Simulation summary

## HgCd2S2Se (P3m1), sheared by +3% between the [0001] and [11-20] axes
DFT (r2SCAN) results
calculated energy gap: 0.43 eV

## TaVCo2 (P4/mmm), in the TaVRu2 lattice
DFT-PBE results
calculated energy gap: 0.00 eV

## WMoS2Se2 (P-6m2), at 6 GPa
GW (G₀W₀@LDA) results
remark: doubtful
calculated energy gap: 0.80 eV
experimental value: WMoS2Se2 (alloy, P63/mmc): optical gap = 1.74 eV (nanostructure, UV-Vis absorbance)

## FeSnF4 (Cmmm)
HSEsol results
calculated energy gap: 2.65 eV

## 3C-aluminium nitride, biaxial ε_∥ = +0.8%, (110) plane
HSE06@PBE results
calculated energy gap: 4.53 eV
experimental value: unstrained AlN (zinc blende, F-43m): band gap = 5.34 eV (indirect)

## LiPbSn (P63/mmc)
AM05 results
calculated energy gap: 0.00 eV

## ordered MoS0.5SeTe0.5 (P3m1)
MS2 results
calculated energy gap: 0.44 eV

## ordered Ga0.875Al0.125P0.375As0.625 (Pm), biaxial ε_∥ = -1%, (001) plane
DFT-PBEsol results
calculated energy gap: 1.01 eV

## AlB2N3 (Cmc2_1), 12 GPa
GLLB-SC results
calculated energy gap: 6.94 eV

## spinel Y2CdS4
DFT (LDA) results
calculated energy gap: 0.90 eV

## PtZrSSe3, 2D form, biaxial strain ε_∥ = -1.5%
DFT-PBEsol results
calculated energy gap: 0.47 eV

## SnO2 (stannic oxide) (P-3m1)
GW (G₀W₀@PBEsol) results
calculated energy gap: 3.18 eV
experimental value: SnO2 (phase not stated): band gap = 3.5 eV (before swift heavy ion irradiation)

## cubic perovskite yttrium monoaluminate
HSE06@PBE results
calculated energy gap: 4.72 eV

## YScGaN3 (P3m1), -3% biaxial strain in the (0001) plane, other dimensions held
GLLB-SC results
calculated energy gap: 2.22 eV

## ordered AlSe0.5S0.5 (P3m1)
DFT (LDA) results
calculated energy gap: 1.13 eV

## SnGeSe2 (R-3m), +2.4% biaxial strain in the (0001) plane
hybrid DFT (HSE06) results
calculated energy gap: 0.00 eV

## smithsonite (zinc(II) carbonate)
HSE06@PBE results
calculated energy gap: 5.85 eV

## demicheleite-(I) (bismuth sulfide iodide), -1.5% uniaxial deformation along [100]
DFT (LDA) results
calculated energy gap: 1.48 eV
experimental value: unstrained BiSI (Pnma): band gap = 1.5 eV (powder, room-temperature diffuse reflectance)

## ordered W0.5Mo0.5S2 (P-6m2), biaxial ε_∥ = -1%, (0001) plane
GW (G₀W₀@PBE) results
calculated energy gap: 1.31 eV
experimental value: unstrained W0.5Mo0.5S2 (alloy, P63/mmc): band gap = 1.4 eV (photoluminescence at ambient conditions)

## InS (indium(II) sulfide), 2D form, in the InSe lattice
HSE06@PBE results
calculated energy gap: 2.46 eV

## TiTaN (Cmmm), +5.4% shear strain between [100] and [001]
TPSS results
calculated energy gap: 0.00 eV

## CsGeI2Br (Pmmm)
GW (G₀W₀@PBE) results
calculated energy gap: 2.51 eV

## LaYSc2O6 (P-3m1), biaxial ε_∥ = +3%, (10-10) plane
hybrid DFT (HSE06) results
calculated energy gap: 4.80 eV

## Nb5CN4 (R-3m)
r²SCAN+D3(BJ) results
calculated energy gap: 0.00 eV